DFT results

SrY2S3 in P-3m1, starting from P-3m1 structure 2 by HSE06 → density of electronic states g(E) within roughly 0.2 eV on either side of the Fermi level 0.245 states/eV per atom
anticotunnite lithia, +1.5% (100) biaxial strain by rigid-ion Morse (force field) → volume 7.9 Å³/atom; vs lab value: unstrained Li2O (Fm-3m): volume = 8.19 Å³/atom (diffraction)
carbon diselenide in P42/mnm, at 1 gigapascals by HLE17 (remark: doubtful) → hole effective mass (harmonic mean over directions) 0.854 m0
TaVSi2As2 in P4mm by LDA → heat of formation -0.55 eV/atom
Zr3CoBi in P21/m by HSE06 → heat of formation -0.28 eV/atom
HgZnSe2 in Cm, ordered, space group Pm, 50% unlike pairs by HSE06 → volume 26.2 Å³/atom
ScNb3Co8 in R3m by MACE-MPA-0 (machine-learned potential) → heat of formation -0.19 eV/atom
Ni2CuIn5 in Imm2 by HSE06 → volume 19.9 Å³/atom
La3Ag2NiGa2Sn in Ima2 by r2SCAN → density ρ 7.533 g/cm^3, mean nearest-neighbor separation 2.865 Å, cell length a 8.421 Å, b-axis length 13.19 Å, unit-cell parameter c 7.533 Å
FeN3O3Br in P63mc, at 2 gigapascals by MGGAC (remark: doubtful) → hole effective mass (harmonic mean over directions) 3.057 m0
Fe2CoPt3 in Cmmm, at 5 gigapascals by PBEsol → magnetization M 1.45 μB per atom
LiTaRuSi in F-43m by PBEsol → compression modulus 202 GPa
LuFeC2 in P4/nmm by HSE06 → magnetization M 0.40 μB per atom
body-centered cubic rubidium by r2SCAN+rVV10 → density of electronic states g(E) within roughly 0.2 eV on either side of the Fermi level 0.815 states/eV per atom, mean carrier speed at the Fermi energy 8.225 10⁵ m/s, Hill-averaged shear modulus GH 1.05 GPa, VRH-averaged elastic modulus E 2.80 GPa, elastic constant C11 3.41 GPa, elastic constant C12 2.51 GPa; vs lab value: shear modulus = 0.91 GPa (bcc), Young's modulus = 2.35 GPa (bcc), C11 = 3.42 GPa (6 K), C12 = 2.5 GPa (bcc, 298 K)
PdCo2NiGe4 in Pm by PBEsol → density ρ 8.759 g/cm^3, mean nearest-neighbor separation 2.354 Å, cell length a 5.400 Å, b-axis length 3.358 Å, unit-cell parameter c 5.995 Å, lattice angle β of the conventional cell 90.32 deg
Pb3As2O8 in C2/m by rev-vdW-DF2 (remark: doubtful: it relaxed to a cell whose proportions differ from the given one's by over 8%) → hole effective mass (harmonic mean over directions) 3.453 m0
Ca2Al3Ga5 in Amm2 by optPBE-vdW → volume 21.2 Å³/atom
YAG (yttrium aluminum garnet) in Ia-3d by SevenNet-0 (machine-learned potential) → lowest optical-branch frequency at the BZ center (negative for an imaginary mode) 109.9 1/cm
MgNi5Sn in P4/mmm by r2SCAN → heat of formation 0.02 eV/atom
CsSmO2 in R-3m by MACE-MPA-0 (machine-learned potential) → compression modulus 68 GPa
TiNbZn4 in F-43m by PBEsol → heat of formation -0.16 eV/atom
CO2 in P42/mnm, at 1.5 GPa by optB88-vdW → calculated minimum vertical band gap 7.260 eV
Co5Al2 in R-3m by r2SCAN → magnetization M 1.09 μB per atom
MnNi7 in Fm-3m, at 8 gigapascals by HSEsol → calculated energy band gap 0.00 eV
CsGeSbBr6 in P312 by r2SCAN → volume 41.4 Å³/atom
Au3InBi in P3m1, +2% (0001) biaxial strain by r2SCAN (remark: doubtful) → ΔE vs. the undeformed cell 5.925 meV/atom
Ga2Al4P3As3 in Pm by PBEsol → average electron effective mass 0.33 m0
CsMg2Zn2Bi3 in R-3m by r2SCAN → volume 32.2 Å³/atom
Ca3Cd4In2 in C2/m by vdW-DF → density of electronic states g(E) within roughly 0.2 eV on either side of the Fermi level 0.429 states/eV per atom
vanadium(IV) oxychloride in C2/m, at the lattice parameters of NbOCl2 by LDA → magnetization M 0.25 μB per atom
Sn3HfS3Se5 in P3m1, -1% (0001) biaxial strain by r2SCANh → calculated minimum vertical band gap 1.848 eV, optical transition energy (median) 5.633 eV
Pb2BiNbO6 in C2/m by HSE06 → calculated energy band gap 2.72 eV